Q: What does GGA-PBE give for a Ti-on-Sb substitution (Ti$_{Sb}$) in tetradymite-type Sb$_2$SeTe$_2$ [R$\bar{3}$m, no. 166] (dopant: Ti, 12.5%) (remark: doubtful: the moment doesn't fit the electron count, so bands are partly filled on this k-mesh)?
A: The calculated widest DOS gap near the Fermi level E$_F$ is 0.251 eV and the calculated E$_{gap}$ (HOMO-LUMO) is 0.000 eV.
In the lab, undoped Sb2SeTe2 (R-3m) shows a band gap of 0.34 eV (296 K, optical transmission).

Task: estimate the PBE+D3 result for a two-dimensional crystal of InBi$_2$SbTe$_6$.
Answer: calculated widest DOS gap near the Fermi level E$_F$ 0.420 eV and calculated E$_{gap}$ (HOMO-LUMO) 0.420 eV

Q: What does r²SCAN give for Al substituting for Mg in Mg2Si [Fm-3m] (1 in 32)?
A: The calculated widest DOS gap near the Fermi level E$_F$ is 0.418 eV and the calculated E$_{gap}$ (HOMO-LUMO) is 0.000 eV.
As measured, undoped Mg2Si (antifluorite, Fm-3m) has a band gap of 0.77 eV (0 K).

Task: estimate the HSE result for a W-on-Ta substitution (W$_{Ta}$) in Ta$_2$O$_5$ [Pbam, no. 55] (1 out of 8).
Answer: calculated widest DOS gap near the Fermi level E$_F$ 3.645 eV and calculated E$_{gap}$ (HOMO-LUMO) 0.000 eV
As measured, undoped Ta2O5 (orthorhombic) has a band gap of 4.1 eV.

Task: estimate the PBE0@PBE result for a two-dimensional crystal of BiSnSbS$_4$ (remark: doubtful: the k-points may have missed a band edge, or a crossing of bands).
Answer: calculated widest DOS gap near the Fermi level E$_F$ 1.642 eV and calculated E$_{gap}$ (HOMO-LUMO) 1.642 eV

Q: What does optB88-vdW give for a neutral Mg-on-Zn antisite (Mg$_{Zn}$) (next to 1 S and 3 Se) in ordered Mg$_{0.5}$Zn$_{0.5}$S$_{0.75}$Se$_{0.25}$ [P3m1, no. 156] (calculated in a cell of 32 atoms)?
A: The calculated widest DOS gap near the Fermi level E$_F$ is 2.290 eV and the calculated E$_{gap}$ (HOMO-LUMO) is 2.290 eV.

Q: What does HSE06@PBE give for a neutral Al-on-In antisite in InGaAl2O6 [R3] (40-atom cell)?
A: The calculated widest DOS gap near the Fermi level E$_F$ is 5.038 eV and the calculated E$_{gap}$ (HOMO-LUMO) is 5.038 eV.

Task: estimate the HSE06@PBE result for a C-on-N substitution (C$_{N}$) (next to 3 Si) in ordered Ge$_{1.5}$Si$_{1.5}$N$_4$ [P$\bar{6}$, no. 174] (1 out of 16) (remark: doubtful).
Answer: calculated widest DOS gap near the Fermi level E$_F$ 1.894 eV

Task: estimate the HSE06@PBE result for a neutral Ge-on-Zr antisite (site 1 of 2) in Zr2GeSiO8 [I-4] (24-atom cell).
Answer: calculated widest DOS gap near the Fermi level E$_F$ 3.594 eV and calculated E$_{gap}$ (HOMO-LUMO) 3.594 eV

Task: estimate the HSE06@PBE result for ordered Ga$_{0.25}$Al$_{0.75}$N [Pmn2$_1$, no. 31].
Answer: calculated widest DOS gap near the Fermi level E$_F$ 4.765 eV and calculated E$_{gap}$ (HOMO-LUMO) 4.765 eV
When Ga0.25Al0.75N (alloy, wurtzite, P63mc) is measured, the band gap is 5.25 eV (film, 300 K, deep-UV photoluminescence).

Q: What does HSEsol give for a two-dimensional crystal of HfSSe?
A: The calculated widest DOS gap near the Fermi level E$_F$ is 1.497 eV and the calculated E$_{gap}$ (HOMO-LUMO) is 1.497 eV.

Q: What does r²SCAN give for an As-on-Se substitution (As$_{Se}$) (site 2 of 4) in WSSe [P3m1, no. 156] (dopant: As, 25%)?
A: The calculated widest DOS gap near the Fermi level E$_F$ is 0.732 eV and the calculated E$_{gap}$ (HOMO-LUMO) is 0.000 eV.
In the lab, WSSe (P3m1) shows an optical gap of 1.89 eV (film, 1 layer, 4 K, reflectance contrast and photoluminescence).

Q: What does PBE+D3(BJ) give for a Si-on-Sb substitution (Si$_{Sb}$) in ordered AlP$_{0.25}$As$_{0.5}$Sb$_{0.25}$ [R3m, no. 160] (1 out of 4) (remark: doubtful: the moment doesn't fit the electron count, so bands are partly filled on this k-mesh)?
A: The calculated widest DOS gap near the Fermi level E$_F$ is 0.244 eV and the calculated E$_{gap}$ (HOMO-LUMO) is 0.000 eV.

Task: estimate the TPSS result for GeIn3SbSe7 [P3m1].
Answer: calculated widest DOS gap near the Fermi level E$_F$ 0.217 eV and calculated E$_{gap}$ (HOMO-LUMO) 0.217 eV

Task: estimate the HSE03 result for Ga$_2$InN$_3$ [P3m1, no. 156].
Answer: calculated widest DOS gap near the Fermi level E$_F$ 1.310 eV and calculated E$_{gap}$ (HOMO-LUMO) 1.310 eV

Task: estimate the r²SCAN result for a P-on-S substitution (P$_{S}$) in CoSbS [P2$_1$3, no. 198] (1 out of 16).
Answer: calculated widest DOS gap near the Fermi level E$_F$ 0.701 eV and calculated E$_{gap}$ (HOMO-LUMO) 0.000 eV
In experiments on undoped CoSbS (pararammelsbergite type, Pbca), the band gap is 0.5 eV (thermal gap, from data above 600 K, resistivity vs temperature).

Task: estimate the r²SCAN result for Si7Ge [P-43m].
Answer: calculated widest DOS gap near the Fermi level E$_F$ 0.596 eV and calculated E$_{gap}$ (HOMO-LUMO) 0.596 eV

Q: What does HSE06@PBE give for RbAsF$_6$ [R$\bar{3}$, no. 148]?
A: The calculated widest DOS gap near the Fermi level E$_F$ is 8.238 eV and the calculated E$_{gap}$ (HOMO-LUMO) is 8.238 eV.

Task: estimate the r²SCAN result for the neutral Li self-interstitial (Li$_{i}$) in LiAsSe$_2$ [C2/m, no. 12] (calculated in a cell of 32 atoms).
Answer: calculated widest DOS gap near the Fermi level E$_F$ 0.398 eV and calculated E$_{gap}$ (HOMO-LUMO) 0.000 eV
As measured, undoped LiAsSe2 (Cc) has a band gap of 1.11 eV (powder).

Q: What does HSEsol give for Li2S [Immm] (under +3.6% of biaxial strain in the (110) plane)?
A: The calculated widest DOS gap near the Fermi level E$_F$ is 4.118 eV and the calculated E$_{gap}$ (HOMO-LUMO) is 4.118 eV.

Q: What does GFN1-xTB (tight binding) give for Si substituting for Ge in GeC7 [P-43m] (1 in 8)?
A: The calculated widest DOS gap near the Fermi level E$_F$ is 4.521 eV and the calculated E$_{gap}$ (HOMO-LUMO) is 4.521 eV.

Task: estimate the revPBE+D3(BJ) result for a neutral Al-on-In antisite (Al$_{In}$) (site 1 of 2) in AlGa$_3$In$_2$N$_6$ [P3m1, no. 156] (calculated in a cell of 36 atoms).
Answer: calculated widest DOS gap near the Fermi level E$_F$ 0.757 eV and calculated E$_{gap}$ (HOMO-LUMO) 0.757 eV

Q: What does HSE06@PBE give for ordered In$_{0.5}$Ga$_{0.5}$S$_{0.5}$Se$_{0.5}$ [P$\bar{6}$m2, no. 187]?
A: The calculated widest DOS gap near the Fermi level E$_F$ is 1.287 eV and the calculated E$_{gap}$ (HOMO-LUMO) is 1.287 eV.

Task: estimate the PBE+D4 result for a Sb-on-S substitution (Sb$_{S}$) in ordered GaSe$_{0.5}$S$_{0.5}$ [R3m, no. 160] (1 out of 7).
Answer: calculated widest DOS gap near the Fermi level E$_F$ 0.520 eV and calculated E$_{gap}$ (HOMO-LUMO) 0.000 eV

Task: estimate the PBE+D3(BJ) result for a Cd-on-Ga substitution (Cd$_{Ga}$) (site 1 of 2) in 2H ε-GaSe (1 out of 16) (remark: doubtful: the moment doesn't fit the electron count, so bands are partly filled on this k-mesh).
Answer: calculated widest DOS gap near the Fermi level E$_F$ 0.427 eV and calculated E$_{gap}$ (HOMO-LUMO) 0.000 eV
Measurements on undoped GaSe (P-6m2) find a band gap of 2.03 eV (300 K, quoted from Bube 1960).

Task: estimate the HSEsol result for a neutral Te vacancy (V$_{Te}$) (site 2 of 5) in BiSb$_3$SeTe$_5$ [Cm, no. 8] (calculated in a cell of 30 atoms).
Answer: calculated widest DOS gap near the Fermi level E$_F$ 0.296 eV

Task: estimate the GGA-PBE result for a Lu-on-Hf substitution (Lu$_{Hf}$) in t-HfO$_2$ (1 out of 8).
Answer: calculated widest DOS gap near the Fermi level E$_F$ 4.668 eV and calculated E$_{gap}$ (HOMO-LUMO) 0.000 eV
Experiment gives undoped HfO2 (monoclinic, P21/c) a band gap of 5.8 eV.

Q: What does r²SCAN give for In substituting for Hg in Cd2HgS2Se [P3m1] (1 in 4)?
A: The calculated widest DOS gap near the Fermi level E$_F$ is 0.592 eV and the calculated E$_{gap}$ (HOMO-LUMO) is 0.000 eV.

Q: What does SCAN give for Sn substituting for Al in Al2AsSb [P-4m2] (1 in 16)?
A: The calculated widest DOS gap near the Fermi level E$_F$ is 0.655 eV and the calculated E$_{gap}$ (HOMO-LUMO) is 0.000 eV.

Q: What does HSE give for AlIn$_2$P$_2$Sb [Imm2, no. 44]?
A: The calculated widest DOS gap near the Fermi level E$_F$ is 1.024 eV and the calculated E$_{gap}$ (HOMO-LUMO) is 1.024 eV.

Q: What does HSE06@PBE give for ilmenite-type ZnGeO3 [R-3]?
A: The calculated widest DOS gap near the Fermi level E$_F$ is 3.871 eV and the calculated E$_{gap}$ (HOMO-LUMO) is 3.871 eV.

Q: What does HSE06+D3(BJ) give for Al$_2$MgSiO$_6$ [P$\bar{3}$m1, no. 164]?
A: The calculated widest DOS gap near the Fermi level E$_F$ is 3.093 eV and the calculated E$_{gap}$ (HOMO-LUMO) is 3.093 eV.